## Cs₃Sm₇Te₁₂ (space group Pmn2₁)
HSEsol results
volume: 39.1 Å^3/atom

## K3TiTe3 (space group Cmce), (201) surface
r2SCAN+rVV10 results
surface energy σ: 0.29 J/m^2

## Y₄Fe₃CoB₄ (space group Pmm2)
r2SCAN results
G: 50 GPa
elastic modulus (E): 130 GPa

## Tl₃SrBiTe₄ (space group Cm)
r2SCAN+rVV10 results
G: 7 GPa
elastic modulus (E): 19 GPa

## Cu₂As₂O₇ (space group Fdd2)
r2SCAN+U results
volume: 12.0 Å^3/atom
experiment: Cu2As2O7 (C2/c): volume 12.40 Å³/atom (293 K, diffraction)

## ZnGa₂S₄ (space group R3m)
r2SCAN results
magnetic moment per atom: 0.00 μB/atom

## θ-TaN (space group P-6m2)
r2SCAN results
computed energy band gap: 0.00 eV
experiment: TaN (ε, hexagonal, P-62m): band gap 0 eV (a metal, no gap)

## TaAs (space group I4₁md)
r2SCAN results
bulk modulus B: 188 GPa

## ScAlP₂ (space group Pmm2)
r2SCAN+rVV10 results
volume: 19.6 Å^3/atom

## Sr₂La₃Ti₂V₂N₁₀ (space group I4/mmm)
r2SCAN results
magnetic moment per atom: 0.00 μB/atom

## zinc-blende AgI
HSE06 results
computed energy band gap: 2.50 eV
experiment: band gap 2.8 eV (zincblende)

## Fe2Rh3Si (space group C2/m)
r2SCAN results
magnetic moment per atom: 0.00 μB/atom

## Heusler Pd₂TiSn (211) surface
r2SCAN results
E_vac − EF: 4.31 eV

## HfMo₃O₈ (space group P3m1)
the learned potential PET-MAD, at its own relaxed structure and not DFT's results
V0 (MLIP-relaxed structure): 11.49 Å^3/atom
MLFF-predicted E_form after MLFF relaxation: -2.498 eV per atom
machine-learned force field energy above the hull of competing phases at MLFF-optimised geometries: 38 meV/atom

## alpha-AgF₂ (space group Pbca)
r2SCAN results
ΔEf: -1.34 eV per atom
experiment: formation enthalpy -354 kJ/mol (298.15 K)

## Y₂CdS₄ (101) surface (space group I-4m2)
r2SCAN+rVV10 results
surface energy σ: 0.88 J/m^2

## ErCrCoSi₂ (space group P4/nmm)
r2SCAN results
remark: 4f levels left out
computed energy band gap: 0.00 eV

## NbCrGe (space group P4/nmm)
r2SCAN results
lowest optical phonon frequency at Γ: 85 cm-1
maximum phonon frequency ω_max at the Gamma point (no NAC): 293 cm-1

## HfTi₂C₂ (space group R-3m)
r2SCAN+DMFT at 600 K with a fixed double counting results
DMFT magnetic-ion character of the band-edge states (lesser of the two edge values, 0 if there is no gap or a broad band defines it): 0.00 %

## LaCoThS₅ (space group Cc)
r2SCAN+rVV10 results
ΔEf: -1.71 eV per atom

## Ca₂SiO₄ (space group Cm)
r2SCAN results
volume: 13.3 Å^3/atom
experiment: Ca2SiO4 (P21/c): volume 12.32 Å³/atom (diffraction)

## Cr₂InAs₃ (space group P-6m2)
r2SCAN+rVV10 results
maximum magnetic moment on an individual atom: 3.03 μ_B
magnetisation μ0M: 0.00 T
absolute spin polarisation at the Fermi level: 0.00 %
energy change from FM to the most stable non-FM ordering: -94 meV per magnetic atom

## NdAlBi2 (space group Cmcm)
r2SCAN+rVV10 results
remark: 4f moments left out
magnetic moment per atom: 0.00 μB/atom

## AgPtSe₂ (space group P2/m)
r2SCAN+rVV10 results
ΔEf: -0.28 eV per atom

## Mn₃AlAs₃ (space group Cm)
r2SCAN+rVV10 results
density ρ: 5.31 g/cm3
energy above the lowest-energy combination of other phases: 126 meV/atom
cohesive energy: 3.67 eV per atom
total density of states (TDOS) at EF: 0.28 per eV per atom

## LiNiO₂ (space group Cc)
r2SCAN+U results
magnetic moment per atom: 0.00 μB/atom

## Ti₃NbAs₅ (space group Cm)
r2SCAN+rVV10 results
density ρ: 6.38 g/cm3
energy above the lowest-energy combination of other phases: 102 meV/atom
cohesive energy: 4.92 eV per atom
total density of states (TDOS) at EF: 0.52 per eV per atom

## CoNi2Be3 (space group P-3m1)
r2SCAN results
density ρ: 6.57 g/cm3
energy above the lowest-energy combination of other phases: 0 meV/atom
cohesive energy: 4.64 eV per atom
total density of states (TDOS) at EF: 0.25 per eV per atom

## Mn₄NiRhAlGe (space group Pmm2)
r2SCAN results
G: 50 GPa
elastic modulus (E): 131 GPa

## Pt₂GaB₂ (space group P2₁)
r2SCAN results
volume: 12.3 Å^3/atom

## InAl₄N₅ (100) surface (space group P2₁)
r2SCAN results
ionization energy: 5.41 eV

## BaSr3Ag4Bi4 (space group P-3m1)
r2SCAN+rVV10 results
ΔEf: -0.73 eV per atom